Computed values

A 2D sheet of WReS3Se (+1.5% uniaxial strain in its plane, at right angles to a shortest lattice vector) was studied in rev-vdW-DF2 (remark: doubtful), where its work function equals 4.6 eV.
KAg3Li4S4 (space group P-43m, no. 215) was studied in PBEsol, where its lowest optical phonon at the zone centre (negative if imaginary) equals 36.35 cm⁻¹.
SbGa3Al2N6 (space group Cm, no. 8) was studied in PET-OMat-S (machine-learned potential), where its lowest optical phonon at the zone centre (negative if imaginary) equals 51.95 cm⁻¹.
Within LDA, ordered Ga0.5Al0.5Sb (space group P3m1, no. 156) is found to have a shear modulus (Hill average) of 30.59 GPa, a Young's modulus (Hill average) of 77.55 GPa, an elastic constant C11 of 100.9 GPa, an elastic constant C12 of 37.49 GPa and an elastic constant C13 of 26.55 GPa.
ordered Ge0.5Si2.5N4 (space group Pm, no. 6) (+4.5% shear strain between [010] and [001]) was studied in GFN1-xTB (tight binding), where its computed band gap equals 3.9 eV.
beta-SiC was studied in PBEsol (remark: doubtful: it includes the strain energy of another functional's geometry), where its energy relative to the P3m1 structure equals -456.4 meV/atom.
Within PBE, GeTi2O6 (space group C222, no. 21) is found to have a lowest optical phonon at the zone centre (negative if imaginary) of -34.06 cm⁻¹ and a mean electronic relative permittivity of 3.238.
Within PBEsol, a 2D sheet of ZrSSe (on the lattice of SnSSe) (remark: doubtful) is found to have an electron affinity of 5.2 eV.
Within PBE, Be15Hf6Ni8 (space group Fm-3m, no. 225) is found to have a volume of 11 Å³/atom.
Within LDA, WNbSe2Te2 (space group P-6m2, no. 187) (remark: doubtful: it includes the strain energy of another functional's geometry) is found to have an energy of formation of -0.5 eV/atom.
ordered In1.5Ga0.5O3 (space group R3, no. 146) was studied in PBE+D3 (remark: doubtful), where its hole mass (harmonic mean over directions) equals 1.702 m_e.
BaSrCrBiSe6 (space group F-43m, no. 216) was studied in AM05, where its net moment equals 0.2 μB/atom.
Experiment gives Al0.5Ga0.5N (alloy, P63mc) an electronic permittivity of 4.4 (film, in the basal plane, infrared ellipsometry). GaAlN2 (space group P3m1) (-1% biaxial strain in the (11-20) plane) was studied in PBEsol, where its lowest optical phonon at the zone centre (negative if imaginary) equals 179.6 cm⁻¹, its mean electronic relative permittivity equals 5.084 and its long-wavelength refractive index (mean over directions) equals 2.255.
A 2D sheet of ordered Cd0.5Hg0.5Br2 (+0.8% uniaxial strain in its plane, at right angles to a shortest lattice vector) was studied in PBE (remark: doubtful), where its hole mass (harmonic mean over directions) equals 1.008 m_e.
ordered In0.375Ga0.625N (space group Pm, no. 6) was studied in PW91, where its hole mass (harmonic mean over directions) equals 0.224 m_e.
Within PBE, LiIr (space group P-6m2) (remark: doubtful) is found to have a mean Fermi velocity of 4.831 10⁵ m/s.
γ′-Ni3Al was studied in PBEsol, where its volume equals 11 Å³/atom.
When unstrained MgSiN2 (wurtzite-type superstructure, orthorhombic, Pna21) is measured, the band gap is 5.6 eV (powder, X-ray absorption and emission spectroscopy). orthorhombic MgSiN2 (+2% uniaxial strain along [100], other dimensions held) was studied in PBE, where its computed band gap equals 3.8 eV.
Within PBEsol, Ni2GeSi (space group P21/m) (-2.4% uniaxial strain along [100]) (remark: doubtful) is found to have an energy relative to the unstrained cell of 3.923 meV/atom.
ordered SnS1.5Se0.5 (space group Imm2, no. 44) was studied in PBE, where its computed band gap equals 0.7 eV.
Within PBE, TaW4GeSi9 (space group I4mm) (+1% biaxial strain in the (001) plane) is found to have a volume of 14 Å³/atom.
CaZn3O4 (space group Amm2, no. 38) was studied in mBJ, where its mean electron mass equals 0.38 m_e.
hexagonal La2O2S (+0.75% biaxial strain in the (0001) plane) was studied in PBE (remark: without LO-TO splitting), where its top optical phonon equals 397 cm-1.
Within SevenNet-0 (machine-learned potential), VMoSiN (space group R3m) (at 1.5 GPa) (remark: doubtful: it relaxed to a cell whose proportions differ from the given one's by over 8%) is found to have a volume of 12 Å³/atom.
Within SevenNet-0 (machine-learned potential), CsCuVN2 (space group P-4m2, no. 115) is found to have a volume of 17 Å³/atom.
Within PBEsol, YAlO3 (space group R-3c, no. 167) (+0.75% biaxial strain in the (0001) plane) (remark: without LO-TO splitting) is found to have a top optical phonon of 749 cm-1.
Within LDA, CeLaTa2Te2 (space group P4mm, no. 99) is found to have a density of states within about 0.2 eV of the Fermi level of 1.626 states/eV per atom.
Within EAM (force field), Ti3MoAl8 (space group Amm2, no. 38) (+0.75% uniaxial strain along [100]) is found to have an energy relative to the unstrained cell of 0.112 meV/atom and a uniaxial stress, positive in tension of 0.212 GPa.
InGa2AlSb4 (space group R3m, no. 160) (-3% uniaxial strain along [11-20], other dimensions held) was studied in LDA, where its energy relative to the unstrained cell equals 8.363 meV/atom and its uniaxial stress, positive in tension equals -3.135 GPa.
Experiment gives TiO2 (anatase, I41/amd) an electron mass of 1 m_e (approximate). Within PBE, TiO2 (space group R-3m, no. 166) is found to have a mean electron mass of 0.96 m_e.
Within HSE06, Al2PAs (space group P3m1) is found to have a computed smallest direct gap of 2.975 eV.
CrPCl (space group P-6m2, no. 187) (at 2 GPa) was studied in rev-vdW-DF2, where its lattice constant a equals 3.438 Å, its lattice constant c equals 11.14 Å, its density equals 3.447 g/cm³, its mean distance to the nearest neighbour equals 2.390 Å, its shortest distance from P to its first shell of neighbours equals 2.254 Å and its longest distance from P to its first shell of neighbours equals 2.283 Å.